First-principles data

1. ZnSnSbP in Cc: GGA-PBEsol cell volume per atom 26.2 Å³/atom
2. Ba₂NbSnO₆ in Fm3̄m: BEEF-vdW ΔE_f -2.58 eV atom⁻¹
3. ZnTe, (111)-plane biaxial strain: +2.25%, cell clamped out of plane: r²SCAN ΔE vs. the undeformed cell 10.03 meV/atom, direction-averaged in-plane stress σ_ip (positive for tension) 2.458 GPa
4. GeSi₂ in C2/m: GW (G₀W₀@HSE06) calculated direct band gap 1.662 eV
5. RbZn₄P₂As in P4/mmm: PBEsol+SOC ΔE_f -0.27 eV atom⁻¹
6. Sr₃In₄O₉ in R32: r²SCAN effective mass of electrons 0.31 m₀
7. LaZrSi in P4/nmm: r²SCAN ΔE_f -0.64 eV atom⁻¹
8. ordered Sc₀.₅In₀.₂₅Al₀.₂₅N in P4mm, +2.25% (001) biaxial strain: HSE calculated direct band gap 1.486 eV, ΔE vs. the undeformed cell 11.50 meV/atom, direction-averaged in-plane stress σ_ip (positive for tension) 7.306 GPa
9. CaLa₂O₄ in Fd3̄m: HSE calculated direct band gap 5.347 eV, hole effective mass (harmonic mean over directions) 2.180 m₀
10. Y₂CN₂O₂ in P3̄m1: HSE calculated VBM–CBM gap 5.13 eV
11. Rb₂ZnO₂ in Ibam: r²SCAN (remark: doubtful) hole effective mass (harmonic mean over directions) 5.592 m₀
12. Al2STe2 in Imm2: r²SCAN (remark: without LO-TO splitting) maximum zone-center phonon frequency (no LO-TO splitting) 473 cm-1
13. ZrRuNiSi2 in I-4m2: LAK cell volume per atom 14.8 Å³/atom
14. Zn4S2SeTe in Pm, +0.8% uniaxial strain along [100]: r²SCAN cell volume per atom 22.6 Å³/atom
15. HfSe₂ in R3̄m, under 1 GPa pressure: r2SCAN+D3(BJ) wavenumber of the lowest-lying optical phonon at the Brillouin zone centre (negative if imaginary) 106.3 cm-1, lattice thermal conductivity at 300 K, averaged over x, y and z 9.177 W/(m·K), lattice thermal conductivity perpendicular to the c axis at 300 K 12.35 W/(m·K), κ_L,c(300 K) 2.829 W/(m·K), orientation-averaged phonon thermal conductivity at 300 K for isotopically pure material 9.269 W/(m·K)
16. argutite (GeO₂), under +4.5% shear between [001] and [100]: PBEsol on HSE06 bands+SOC directionally averaged electron mobility at 300 K 418.3 cm² V⁻¹ s⁻¹
17. Si2S3 in R-3m: SCAN+rVV10 N(E) within ~0.2 eV of E_F 0.169 states/eV per atom
18. Ta₂ZrCN₂ in Pm: HISS calculated VBM–CBM gap 0.00 eV
19. ordered In₀.₂₅Al₀.₇₅Sb₀.₅As₀.₅ in Cm: PET-MAD-S 1.6+D3(BJ) (machine-learned potential) wavenumber of the lowest-lying optical phonon at the Brillouin zone centre (negative if imaginary) 39.76 cm-1
20. Zr₄TiAg in P4/mmm: GGA-PBEsol (remark: without LO-TO splitting) maximum zone-center phonon frequency (no LO-TO splitting) 222 cm-1
21. TiAlH₆ in R3̄, with the lattice vectors of CrAlH₆: HSE (remark: doubtful: the run may have ended in a false, metastable or unconverged electronic or spin state; without LO-TO splitting) maximum zone-center phonon frequency (no LO-TO splitting) 1999 cm-1
22. CsRbLi2Sn2S4 in Cm: GGA-PBEsol hole effective mass (harmonic mean over directions) 1.462 m₀, Hill shear modulus 7.66 GPa, isotropic Young's modulus in the Voigt–Reuss–Hill (VRH) scheme 19.99 GPa, polycrystalline Poisson's ratio ν (Hill average) 0.306, longitudinal sound speed in the polycrystalline material 2.737 km s⁻¹
23. Hg₃SeTe₂ in P6₃mc: GGA-PBEsol cell volume per atom 32.6 Å³/atom
24. Na₄OBrI in I4mm: r²SCAN cell volume per atom 23.0 Å³/atom
25. Ti₂Zn₂Sn in Cmmm: vdW-DF3-opt1 N(E) within ~0.2 eV of E_F 0.703 states/eV per atom
26. Ag₂CuAl₃ in P3̄m1: HSE N(E) within ~0.2 eV of E_F 0.325 states/eV per atom
27. In₃Ga₂Al₂Sb₇ in I4̄m2: GGA-PBEsol elastic stiffness constant C44 31.60 GPa, polycrystalline Poisson's ratio ν (Hill average) 0.278, H_V (empirical estimate) 3.748 GPa, longitudinal sound speed in the polycrystalline material 3.908 km s⁻¹, transverse acoustic velocity v_T in polycrystalline form 2.169 km s⁻¹, elastic Debye temperature θ_D 228.3 K
28. KNbS3 in R-3: r²SCAN (remark: doubtful) hole effective mass (harmonic mean over directions) 0.723 m₀
29. ordered PbGe₀.₇₅Sn₀.₂₅ in P3m1: vdW-DF2 cell volume per atom 39.1 Å³/atom
30. ordered Ba₀.₅Sr₀.₅I₀.₅Cl₁.₅ in R3m: r²SCAN (remark: without LO-TO splitting) maximum zone-center phonon frequency (no LO-TO splitting) 189 cm-1
31. Bi2O2Se in Immm: GGA-PBEsol wavenumber of the lowest-lying optical phonon at the Brillouin zone centre (negative if imaginary) -56.01 cm-1
32. SrCu₂O₂ in I4₁/amd: HSE03 calculated direct band gap 2.991 eV [measured: band gap 3.3 eV]